Calculated properties

compound; space group; system; measured; functional; remark; result
Ba2SrTi3O9; P4/mmm; -; -; B3LYP; -; calculated smallest valence-to-conduction band gap at the same k-point 3.733 eV
Pt2HgS3; P-3m1; -; -; r²SCAN; -; V/N 19.5 Å^3/atom
rhombohedral ordered In0.5Al0.5P0.5Sb0.5; R3m; -; -; GGA-PBE; -; V/N 27.9 Å^3/atom
Mo3VSe8; Pmm2; +3% shear strain between [001] and [010]; -; PBE+D2; -; calculated band gap E_g 0.00 eV
rhombohedral AgCu2Al2; R3m; -; -; EAM (force field); -; "modulus of rigidity (Hill average) 34.80 GPa; Hill Young's modulus E_H 94.69 GPa; C11 174.1 GPa; C12 90.56 GPa; C13 79.38 GPa; C33 172.4 GPa"
monoclinic HfSiO4 (hafnium silicate); P2; -; -; GGA-PBEsol; -; ⟨d_NN⟩ (Hf site, 4-fold coordination) 1.928 Å
tetragonal Ba2ZrSnO6; P4/mmm; -; BaZr0.5Sn0.5O3 (alloy, Pm-3m): band gap = 4.2 eV (UV-vis diffuse reflectance at room temperature); HSE06@PBE; -; calculated smallest valence-to-conduction band gap at the same k-point 5.434 eV
orthorhombic WMo2; Fmmm; under biaxial strain of +1.5% in the (001) plane, other dimensions fixed; -; GGA-PBE; without LO-TO splitting; top zone-centre optical mode 221 1/cm
hexagonal TaN (tantalum nitride); P63mc; -; -; WC; doubtful; mean Fermi velocity ⟨v_F⟩ 2.769 10⁵ m/s
tetragonal perovskite BTO; -; -; electronic permittivity = 5.8 (square of refractive index), refractive index = 2.49 (at 514 nm), size of the birefringence = 0.07 (single crystal); GGA-PBEsol; -; "lowest optical phonon frequency at Γ (imaginary shown as negative) -107.8 1/cm; direction-averaged optical dielectric constant 6.284; directionally averaged long-wavelength refractive index 2.507; optical anisotropy Δn (n_e − n_o) -0.133"
trigonal Co2Au3In3; P3m1; -3% uniaxial strain parallel to [0001]; -; LDA; doubtful; energy relative to the unstrained structure 1.754 meV per atom
orthorhombic Sc2InN3; Immm; +1.2% biaxial strain parallel to (001); -; GGA-PBEsol; -; "maximum first-shell bond length around nitrogen 2.335 Å; out-of-plane strain normal to (001) -0.657 %"
rhombohedral ordered In0.25Ga0.5Al0.25Sb; R3m; -; -; PBE+D4; -; calculated band gap E_g 0.00 eV
Ga2AlP3; Cc; -; -; PET-OMat-S (machine-learned potential); -; E_f -0.48 eV atom⁻¹
monoclinic In3GaAl2N6; Cm; +2% biaxial strain parallel to (100); -; GGA-PBE; -; "maximum first-shell bond length around aluminum 1.995 Å; out-of-plane strain normal to (100) -1.632 %"
BaPt2; Fd-3m; -; -; GGA-PBE; -; "Poisson's ratio (Voigt–Reuss–Hill average) 0.323; v_L (polycrystal) 3.452 km s⁻¹; aggregate shear-wave velocity V_S 1.765 km s⁻¹; Debye temperature Θ_D from the average sound velocity 210.0 K"
AlN (aluminum nitride); -; -2.4% biaxial strain parallel to (10-10); unstrained AlN (wurtzite, P63mc): band gap = 6.2 eV (300 K, direct); GW (G₀W₀@PBE); -; calculated band gap E_g 5.81 eV
cubic antiperovskite Na3OCl; -; -; -; PBE+D3; -; electron effective mass m* 0.36 m0
WIrO4; Cmmm; -2.4% uniaxial strain along [010], other dimensions held; -; LDA; -; "density of states within about 0.2 eV of the Fermi energy 0.262 states/eV per atom; energy relative to the unstrained structure 13.22 meV per atom; uniaxial stress σ (positive in tension) -15.53 GPa"
GeSi5N8; Pm; -; -; mBJ; -; calculated band gap E_g 5.10 eV
MoReS2Te2; P-6m2; -; -; rev-vdW-DF2; -; density of states within about 0.2 eV of the Fermi energy 0.488 states/eV per atom
2H-silicon carbide; -; external pressure of 5 GPa; SiC (P63mc) at ambient pressure: volume = 10.34 Å³/atom (diffraction); MEAM (force field); -; V/N 10.1 Å^3/atom
andalusite (Al2SiO5); -; -; band gap = 9.2 eV (andalusite, 300 K, normal-incidence specular reflectance); GGA-PBEsol; -; calculated band gap E_g 4.87 eV
tetragonal TiWO5; I4mm; -; -; PET-MAD-S 1.6 (machine-learned potential); without LO-TO splitting; top zone-centre optical mode 1023 1/cm